DFT results

Cd2Zn2SeTe3 (space group Pmm2) | PET-OMat-S (machine-learned potential) | wavenumber of the lowest-lying optical phonon at the Brillouin zone centre (negative if imaginary): 38.74 cm⁻¹ | isotropic average of the lattice thermal conductivity tensor at 300 K: 4.470 W/m·K | average lattice thermal conductivity of the isotopically pure crystal at 300 K: 4.548 W/m·K
MgYAuAg (space group F-43m) | r2SCAN | C44: 17.69 GPa | Hill-averaged Poisson ratio: 0.397 | longitudinal sound velocity v_l (polycrystalline): 3.573 km/s | transverse elastic wave velocity in the polycrystal: 1.476 km/s | Debye characteristic temperature from elastic data: 181.2 K
YPb2 (space group Cmcm), +1.5% biaxial strain in the (100) plane | PET-MAD-S 1.6 (machine-learned potential) | mean atomic volume: 29.1 Å^3/atom; vs measured: unstrained YPb2 (Cmcm): volume 27.77 Å³/atom (diffraction)
Ru2Al3 (space group I4/mmm) | PBEsol | density of states within about 0.2 eV of the Fermi energy: 0.264 states/eV per atom | orientationally averaged unscreened plasma frequency: 4.314 eV | ab-plane unscreened plasma frequency: 4.842 eV | Drude plasma energy ħω_p along the c axis: 2.993 eV | mean ρ_0 × λ over crystal directions: 16.78 10⁻¹⁶ Ω m² | basal-plane ρλ: 13.69 10⁻¹⁶ Ω m²
Mg2S3O (space group P21) | PBEsol | wavenumber of the lowest-lying optical phonon at the Brillouin zone centre (negative if imaginary): 97.58 cm⁻¹ | average high-frequency dielectric constant: 6.053 | n_avg (long-wavelength limit, mean over directions): 2.460
NbRh (space group P2/m), at 9 GPa | PBEsol | density of states within about 0.2 eV of the Fermi energy: 0.952 states/eV per atom
Sn3PtO8 (space group Immm) | r2SCAN | average bond length from Sn to its 6 closest atoms: 2.060 angstrom
Cu2GeS2Te (space group Imm2) | PBEsol | wavenumber of the lowest-lying optical phonon at the Brillouin zone centre (negative if imaginary): 66.60 cm⁻¹